First-principles data

Crystal  Symmetry  System  Theory  Volume [Å³ per atom]  experimental value
hexagonal NaCl  No. 194  started as wurtzite  DFT-PBE  27.8  NaCl (Fm-3m): volume = 21.99 Å³/atom (293 K, diffraction)
hexagonal SnAu  No. 194  -  MACE-MPA-0 (machine-learned potential)  28.5  -
rock salt HfN  No. 225  -  DFT-PBEsol  11.3  volume = 11.53 Å³/atom (diffraction)
hexagonal SnGe  No. 186  -  GFN1-xTB (tight binding)  28.3  -
hexagonal Ni4GeSn  No. 187  at 7.5 GPa  AM05  12.1  -
trigonal Sn2SeTe3  No. 156  -  rev-vdW-DF2  32.3  -
rhombohedral Ru4GeSi3  No. 146  +3% uniaxial strain along [0001]  DFT-PBEsol  13.4  -
tetragonal La2CrO6  No. 121  -  PET-OMAD-S (machine-learned potential)  16.1  La2CrO6 (C2/c): volume = 14.26 Å³/atom (diffraction)
hexagonal GaNbC2  No. 186  -  SevenNet-l3i5 (machine-learned potential)  13.2  -
monoclinic HgBe3S4  No. 6  at 4.5 GPa  PET-MAD-S 1.6 (machine-learned potential)  16.1  -
rhombohedral MgPtO2  No. 166  +2% uniaxial strain along [11-20]  SevenNet-0 (machine-learned potential)  11.8  -
SiC3  P-4m2  -  DFT-PBEsol  7.9  -
trigonal CoNi2Si6  No. 164  +1% biaxial strain in the (0001) plane  GFN1-xTB (tight binding)  14.6  -
m-HfO2  -  -  SevenNet-l3i5 (machine-learned potential)  11.7  volume = 11.53 Å³/atom (diffraction)
monoclinic Ta3V4ReO20  No. 6  -  PBE+U  16.9  -
tetragonal GeS2  No. 136  -  PET-OMat-S (machine-learned potential)  20.9  GeS2 (I-42d): volume = 22.88 Å³/atom (diffraction)